Simulation summary

DFT (LDA) run on SnS2, sheet, +4.5% biaxial strain in its plane (remark: doubtful) finished: hole conductivity effective mass (directional harmonic mean) = 1.752 mₑ
DFT-PBEsol run on RbLaS2 [R-3m], -1.6% uniaxial strain along [0001] (remark: doubtful) finished: hole conductivity effective mass (directional harmonic mean) = 0.737 mₑ
DFT-PBE run on ordered Ga₁.₅Al₀.₅O₃ [Cm], +3% shear strain between [100] and [010] (remark: doubtful) finished: hole conductivity effective mass (directional harmonic mean) = 3.402 mₑ
DFT-PBEsol run on Ba2SrTi3O9 [Pmm2] (remark: doubtful: the cell's symmetry or starting geometry may have kept it from a lower structure) finished: hole conductivity effective mass (directional harmonic mean) = 1.221 mₑ
DFT-PBE run on ilmenite-type MnGeO₃ [R3̄] finished: hole conductivity effective mass (directional harmonic mean) = 2.345 mₑ, maximum local spin moment = 4.486 Bohr magnetons [observed: ordered moment 4.6 μB (for Mn, 4.2 K, time-of-flight neutron powder diffraction)]
DFT-PBEsol run on AlSb [F4̄3m], -1% uniaxial strain along [111] finished: hole conductivity effective mass (directional harmonic mean) = 0.177 mₑ, strain energy per atom = 0.851 meV per atom, uniaxial stress (+ tensile, − compressive) = -0.900 GPa [observed: unstrained AlSb (F-43m): hole mass 0.4 m_e (mean value)]
DFT-PBE run on Na3HF2 [C2/m] (remark: doubtful) finished: hole conductivity effective mass (directional harmonic mean) = 3.152 mₑ
RPBE+D3 run on ordered In₀.₅Ga₀.₅S₀.₃₇₅Se₀.₆₂₅ [P3m1], +2.25% shear strain between [1-100] and [0001] (remark: doubtful) finished: hole conductivity effective mass (directional harmonic mean) = 0.278 mₑ
DFT-PBEsol run on ordered GeS₀.₂₅Se₀.₅Te₀.₂₅ [Pm], -1% biaxial strain in the (001) plane finished: hole conductivity effective mass (directional harmonic mean) = 0.258 mₑ
LAK run on Ba₃HfSn₂O₉ [Cmmm] (remark: doubtful) finished: hole conductivity effective mass (directional harmonic mean) = 1.169 mₑ
revTPSS run on BaSrZr2O6 [Pmm2] (remark: doubtful) finished: hole conductivity effective mass (directional harmonic mean) = 1.293 mₑ
DFT (LDA) run on HfZrNi2Sn2 [R3m], +2% uniaxial strain along [0001] finished: hole conductivity effective mass (directional harmonic mean) = 0.576 mₑ, strain energy per atom = 4.251 meV per atom, uniaxial stress (+ tensile, − compressive) = 3.877 GPa
DFT-PBE run on Cs3Cl2Br [Immm], -3.6% uniaxial strain along [100] (remark: doubtful) finished: hole conductivity effective mass (directional harmonic mean) = 1.964 mₑ
r²SCAN+D3(BJ) run on CdZnCl2Br2 [Cm], +3% biaxial strain in the (100) plane finished: hole conductivity effective mass (directional harmonic mean) = 1.486 mₑ, strain energy per atom = 10.36 meV per atom, mean biaxial stress (tension positive) = 2.288 GPa
RPBE run on ordered In₀.₅Al₁.₅O₃ [Cm] finished: hole conductivity effective mass (directional harmonic mean) = 2.901 mₑ
DFT-PBE run on LaYSc2O6 [Pm], at 1.5 GPa (remark: doubtful) finished: hole conductivity effective mass (directional harmonic mean) = 2.323 mₑ